{"compound": "NaLaRe2O6", "space_group": "Pmc21", "method": "HSE06", "theoretical least direct gap [eV]": 2.54, "density [g/cm³]": 8.65, "energy above competing phases [meV/atom]": 77}
{"compound": "CdPb2As2", "space_group": "R-3m", "method": "r²SCAN+rVV10", "density [g/cm³]": 8.38, "energy above competing phases [meV/atom]": 5, "cohesive energy [eV/atom]": 2.86, "states at Fermi level [per eV per atom]": 0.07}
{"compound": "BaY2WTe6", "space_group": "P21/m", "method": "r2SCAN", "density [g/cm³]": 5.94, "energy above competing phases [meV/atom]": 91, "cohesive energy [eV/atom]": 4.43, "states at Fermi level [per eV per atom]": 0.24}
{"compound": "LaNiInRuO6", "space_group": "R3", "method": "r²SCAN+U", "formation energy [eV/atom]": -2.02}
{"compound": "Ni2B", "space_group": "Fm-3m", "method": "r2SCAN", "shear modulus [GPa]": 83, "Young's modulus [GPa]": 224}
{"compound": "LaYSnSe5", "space_group": "Pmc21", "system": "treated as non-magnetic", "method": "r²SCAN+rVV10", "volume [Å³/atom]": 24.7}
{"compound": "LaAu2InO4", "space_group": "P-1", "method": "r2SCAN", "density [g/cm³]": 9.45, "energy above competing phases [meV/atom]": 78, "cohesive energy [eV/atom]": 4.83, "states at Fermi level [per eV per atom]": 0.05}
{"compound": "CuHg2NiO4", "space_group": "P2/c", "method": "a test of r²SCAN's magnetic order (no splitting calculated)", "mean altermagnetic splitting in HSE06 [eV]": 0.000}
{"compound": "NbSiO4", "space_group": "P21", "method": "r2SCAN", "volume [Å³/atom]": 13.0}
{"compound": "AlMoO3(PO4)", "space_group": "P21/c", "method": "r²SCAN+rVV10", "formation energy [eV/atom]": -2.48}
{"compound": "Ba3Ti2S6", "space_group": "I4/mmm", "method": "HSE06", "theoretical band gap [eV]": 0.72}
{"compound": "AgMoPO4F2", "space_group": "P-1", "method": "r²SCAN+rVV10", "volume [Å³/atom]": 13.2}
{"compound": "Ti2Ta5Mn", "space_group": "Pn-3m", "method": "r2SCAN", "volume [Å³/atom]": 17.2}
{"compound": "NbV5Au2", "space_group": "P-4m2", "method": "r2SCAN", "shear modulus [GPa]": 83, "Young's modulus [GPa]": 214}
{"compound": "Al2HfN3", "space_group": "Cmc21", "method": "r2SCAN", "density [g/cm³]": 6.61, "energy above competing phases [meV/atom]": 293, "cohesive energy [eV/atom]": 6.09, "states at Fermi level [per eV per atom]": 0.22}
{"compound": "TeO3", "space_group": "C2/c", "expt.": "TeO3 (VF3-type rhombohedral (phase I, beta-TeO3), R-3c): band gap 3.25 eV (powder)", "method": "r²SCANh", "theoretical band gap [eV]": 2.81}